First-principles data

| Compound | Symmetry | Case | Method | Remark | Result | measured |
|---|---|---|---|---|---|---|
| NbBiSn2O6 | R3 | - | LDA | - | mean electron mass 1.18 electron masses | - |
| Ba2MnO3 | C2/c | Ga substituting for Mn, 1 in 4 | PBE | not the ground state | substitution energy 0.06 eV | - |
| demicheleite-(Cl) (BiSCl) | Pnma | neutral sulfur interstitial (S_{i}), 24 atoms per supercell, pure elements as reference | MACE-MPA-0+D3(BJ) (machine-learned potential) | doubtful: it relaxed to a cell whose proportions differ from the given one's by over 8% | defect formation energy 1.13 eV | - |
| MoWS2Se2 | Pm | sheet, 1L | r2SCAN+D3(BJ) | - | cleavage energy 0.46 J/m² | - |
| zincblende BP | - | - | HSE06 | - | calculated band gap 2.13 eV | band gap = 2.0 eV (300 K) |
| ScGaGeSiO7 | P1 | Sn substituting for Ge, 1 in 4 | r²SCAN | - | lattice constant a 4.832 Å; lattice constant b 5.195 Å; lattice constant c 5.359 Å; mean distance from the doped site to its 4 nearest neighbours 1.985 Å; change in volume per atom 2.350 % | - |
| Mo2Nb3TiC3 | P3m1 | tantalum at the titanium position (Ta_{Ti}), site fraction 1/4 | LDA | - | density of states within about 0.4 eV of the Fermi level 0.506 states/eV per atom | - |
| AlLaH6 | R-3m | - | PBEsol | - | lattice constant a 6.435 Å; lattice constant c 6.248 Å; density 3.823 g/cm³; mean distance to the nearest neighbour 1.817 Å; shortest distance between two atoms 1.735 Å | a = 6.514, c = 6.327 Å (synchrotron powder XRD) |